First-principles data

Compound	Space group	Case	measured	Theory	Remark	Result
In2AlN3	Cmc21	-	-	PET-OMat-S+D3(BJ) (machine-learned potential)	-	E_f -0.54 eV atom⁻¹
β-quartz silicon(IV) oxide	-	+3% biaxial strain in the (0001) plane	unstrained SiO2 (rutile (stishovite), P42/mnm): highest zone-centre phonon 967 cm⁻¹ (Raman scattering)	non-SCC DFTB (tight binding)	without LO-TO splitting	highest optical phonon frequency at Γ 1182 cm-1
NiZnIn2	No. 164	-	-	TPSS	-	DOS at E_F 0.501 states/eV per atom
magnesium germanium nitride	No. 156	-	MgGeN2 (Pna21): band gap 4.28 eV (film, optical transmittance)	HSE06	-	calculated VBM–CBM gap 1.24 eV
aluminum orthotantalate	No. 65	-	-	HSE06	-	calculated E_g^dir 3.410 eV
TiAl3-type Pd3Ta	-	-	-	PBEsol	-	lowest q = 0 optical phonon frequency ν_opt (minus sign if imaginary) 127.8 cm-1
1T-TaS2	P-3m1	-0.5% uniaxial strain along [1-100]	unstrained TaS2 (Fmm2): volume 35.06 Å³/atom (diffraction)	PBE+D3(BJ)	-	volume 18.4 A^3/atom
wolfram	No. 229	-	shear modulus 151.4 GPa (single crystal, 298 K, same in all directions), Young's modulus 400 GPa (bcc), C11 523.3 GPa (single crystal, 298 K), C12 198 GPa (bcc)	AM05	-	average DOS within approximately ±0.2 eV of the Fermi level 0.440 states/eV per atom; Fermi velocity averaged over the Fermi surface 8.288 10⁵ m/s; modulus of rigidity (Hill average) 162.1 GPa; Young's modulus (Voigt–Reuss–Hill average) 418.9 GPa; elastic stiffness coefficient c11 560.1 GPa; elastic stiffness coefficient c12 223.0 GPa